Computed values

[HSE06] Y5Co2Si (Fmmm), Cu substituting for Co (site 1 of 2), 1 in 8: substitution energy E_sub = -0.89 eV
[HSE12s] Sc6IrAg5 (Immm), Pt substituting for Ag (site 1 of 3), 1 in 10: electronic DOS in a window of about ±0.4 eV centered on the Fermi energy = 0.535 states/eV per atom
[AM05] rhombohedral Ca4Mg3 (No. 148): electronic DOS in a window of about ±0.4 eV centered on the Fermi energy = 0.909 states/eV per atom
[r2SCAN] rhombohedral Ti3WRu4 (No. 166), neutral Ru antisite on the Ti site (site 2 of 2), 32-atom cell, from the pure elements: energy of formation = 1.84 eV
[PBEsol] trigonal Pt7Ni2 (No. 162), (11-20) surface, 9.4 Å film: surface energy σ = 2.17 J/m^2
[PET-OMAD-S (machine-learned potential)] orthorhombic Ga5NAs4 (No. 44), neutral vacant Ga site (next to 2 N), 30-atom cell, from the pure elements: energy of formation = 2.18 eV
[PBEsol] VHfNbC3 (P3m1), neutral V vacancy, 24-atom cell (remark: doubtful: the average over energy may be far from the value at the Fermi level itself, and can even change the other way): electronic DOS in a window of about ±0.4 eV centered on the Fermi energy = 0.339 states/eV per atom
[r2SCAN] orthorhombic Ca2GeS4 (No. 40), Si on the Ge site, 1 in 4: a-axis length = 9.526 angstrom, b = 9.902 angstrom, unit cell dimension c = 6.866 angstrom, ⟨d⟩ from the doped site to its 4 NNs = 2.134 angstrom, relative change in volume per atom = -0.583 %
[PBEsol] tetragonal Ca2Zn3Ga4Al (No. 115), neutral native Zn interstitial, 30-atom cell: electronic DOS in a window of about ±0.4 eV centered on the Fermi energy = 0.258 states/eV per atom
[GW (G0W0 from r²SCAN)] wurtzite CdS (No. 186): calculated widest gap in the density of states around E_F = 2.005 eV, calculated ε(lowest unoccupied) − ε(highest occupied) = 2.005 eV [observed: band gap = 2.42 eV]
[PET-OMat-S (machine-learned potential)] monoclinic Ag2SiSe3 (No. 8): volume per atom = 25.5 Å³/atom
[PBEsol] CdGeN2, (010) film, about 14 Å thick (on the ordered crystal's own axes): E_vac − E_VBM = 5.87 eV